- 2H-aluminum monophosphide(101̄0) surface, 6.7-Å-thick slab: HSE06 calculated band gap 2.6 eV; vs experiment: bulk AlP (zincblende, F-43m): band gap = 2.45 eV (298 K, indirect)
- epsilon-FeSi-type nickel monosilicide(0 0 1) surface, 11.2-Å-thick slab: optB88-vdW (remark: doubtful: it includes the strain energy of another functional's geometry) surface energy 0.8 J/m2
- Cd₃GeS₄ [R3m]: PBE (remark: doubtful) density of states within about 0.4 eV of the Fermi level 0.085 states/eV per atom
- LuRu2Si2 [I4/mmm], (100) surface, 8.3 Å film: r2SCAN work function 4.5 eV
- Mn3Sn [P63/mmc]: LDA density of states within about 0.2 eV of the Fermi level 1.092 states/eV per atom, spin polarisation near the Fermi level -10.80 %, largest spin moment on one atom 2.040 μB; vs experiment: ordered moment = 3 μB (hexagonal, AB-stacked breathing kagome, for Mn, neutron diffraction)
- rubidium lanthanum oxide RbLaO₂ [R3̄m], (112̄0) face, 5.6-Å-thick slab: PBE ionization energy 2.8 eV
- 3R-molybdenum(IV) selenide, two-dimensional crystal, 4-layer slab: HSE06@PBE (remark: doubtful) electron affinity 3.6 eV
- sodium lithium nickel oxide Na₂LiNi₃O₆ [P1̄], (0 0 1) face, 6.2-Å-thick slab: PBE largest spin moment on one atom 0.731 μB
- alpha-cristobalite silicon(IV) oxide(0 0 1) surface, 10.6-Å-thick slab: LDA ionization energy 8.4 eV; vs experiment: SiO2 (amorphous): ionisation energy = 9.4 eV
- CdCaAsCl [P-6m2], (11-20) surface, 9.3 Å film: PBE ionization energy 4.5 eV
- cadmium mercury zinc telluride CdHgZnTe₃ [P1], Sb replacing Te (Sb_{Te}) (site 1 of 6), 1 out of 18: PET-MAD-S 1.6+D3(BJ) (machine-learned potential) substitution energy 1.2 eV
- yttrium(III) oxide (Y₂O₃) [R3̄c], neutral Li at an interstitial site (Liᵢ), 30-atom host supercell, Y-rich regime: PBE (remark: doubtful: it includes the strain energy of another functional's geometry) defect formation energy 2.2 eV
- Sn₂NbS₄Se₂ [Cm], two-dimensional crystal, 2-layer slab: PBE+D3(BJ) mean distance to the nearest neighbour 2.532 Å, height between the outermost atoms 9.070 Å, mean spacing of the layers 5.876 Å
- copper (Cu), (1 1 1) face, 8.4-Å-thick slab: PBE density of states within about 0.2 eV of the Fermi level 0.343 states/eV per atom
- MoNiSi, (110) film, about 10 Å thick (on the ordered crystal's own axes), with V for the outermost Mo: PBE net moment 0.4 μB/atom
- niobium tungsten selenide NbWSe₄ [P6̄m2], Mo replacing W (Mo_{W}), 1 out of 4: r2SCAN+rVV10 density of states within about 0.4 eV of the Fermi level 0.377 states/eV per atom
- Ti-W compound Ti₂W₃ [C2/m], (1 0 0) face, 19.3-Å-thick slab: PBE calculated band gap 0.0 eV
- indium monoarsenide (InAs): B3LYP calculated widest gap near the Fermi level 0.789 eV, calculated gap between filled and empty levels 0.789 eV; vs experiment: band gap = 0.35 eV (cubic, 293 K)
- Li-Na-Hg-Pb compound Li₄Na₂HgPb [P4/mmm], neutral Hg vacancy (V_{Hg}), 32-atom simulation cell: r2SCAN mean outward shift of the defect site's first shell of neighbours 0.066 Å, largest shift of a host atom 0.108 Å
- GaIn₃Te₂Se₂ [P3m1], neutral In-on-Te antisite (In_{Te}) (next to 3 Ga), 32-atom supercell, elemental reference states: r2SCAN+D3(BJ) (remark: doubtful: it includes the strain energy of another functional's geometry) defect formation energy 2.2 eV
- Co-Fe compound CoFe [Cmmm], (0 1 0) face, 12.1-Å-thick slab: PBE calculated band gap 0.0 eV; vs experiment: bulk CoFe (phase not stated): band gap = 0 eV (metallic, no gap)
- B1 indium mononitride: LDA shear modulus (Hill average) 108.5 GPa, Young's modulus (Hill average) 271.8 GPa, elastic constant C11 301.7 GPa, elastic constant C12 123.7 GPa, elastic constant C44 123.9 GPa, Poisson's ratio (Hill average) 0.253
- AlSrGeH(112̄0) surface [P3m1], 4.2-Å-thick slab: PBE (remark: doubtful: it includes the strain energy of another functional's geometry) surface energy 0.8 J/m2
- rock-salt hafnium(III) nitride(0 0 1) surface [Fm3̄m], 11.3-Å-thick slab: PBE mean distance to the nearest neighbour 2.223 Å, distance between the film's outermost nuclei 9.219 Å, shortest distance between two atoms 2.154 Å